Calculated properties

compound, space group, case, method, remark, result, experiment
Mo3SiC4, P-43m, -, optB86b-vdW, -, density of states within about 0.2 eV of the Fermi energy 0.692 states/eV per atom, -
Mg2FeAs2O8, P21/c, -, PBE+U, -, magnetic moment 0.3 Bohr magnetons per atom, -
Mo2S3Se, -, "two-dimensional crystal, uniaxial ε = +1.5% along the shortest lattice translation", GGA-PBE, doubtful, valence band maximum below the vacuum level 5.5 eV, -
SnO, Pmn21, +1% uniaxial strain along [001], rSCAN, -, electron effective mass 0.32 m_0, -
BaFCl, P4/nmm, using the PbFCl cell parameters, HSE06@PBE, -, calculated direct band gap 6.516 eV, -
PdNi3Si4, Pm, biaxially strained by +1.5% in the (100) plane, GGA-PBE, -, volume per atom 13 A^3/atom, -
NiAs-type MoN, P63/mmc, -3% uniaxial strain along [0001], PET-OMAD-S (machine-learned potential), -, E_strained − E_unstrained 15.47 meV atom⁻¹; stress along the uniaxial loading direction (positive for tension) -17.17 GPa, -
Cu6SeS5, Cm, biaxially strained by -2.4% in the (010) plane, LDA, -, density of states within about 0.4 eV of the Fermi energy 0.358 states/eV per atom, -
zinc sulfide (ZnS), P63mc, biaxially strained by +1.6% in the (11-20) plane, GGA-PBEsol, -, volume per atom 20 A^3/atom, "unstrained ZnS (16-layer polytype, P63mc): volume = 19.78 Å³/atom (diffraction)"
MoReS3Se, P3m1, -, PBE+D3(BJ), -, magnetic moment 0.1 Bohr magnetons per atom, -
Ga3AlO6, Cm, -, GGA-PBEsol, -, E_f -2.2 eV per atom, -
GeHfO3, Pm-3m, -, MACE-MPA-0 (machine-learned potential), -, volume per atom 14 A^3/atom, -
argutite (germanium dioxide), -, "uniaxial ε_[001] = -3.6%, ε_⊥ = 0", rSCAN, -, E_strained − E_unstrained 25.54 meV atom⁻¹; stress along the uniaxial loading direction (positive for tension) -24.18 GPa, -
NaCl-type cerium monosulfide, -, using the LaS cell parameters, GGA-PBE, doubtful, density of states within about 0.2 eV of the Fermi energy 3.605 states/eV per atom; DOS spin polarization near E_F 73.94 %, -
InAlPAs, R3m, biaxially strained by +3% in the (0001) plane, PET-OMat-S (machine-learned potential), without LO-TO splitting, highest optical phonon frequency at Γ 342 cm⁻¹, -
SrAl2HfO6, R32, -, GGA-PBEsol, -, volume per atom 10 A^3/atom, -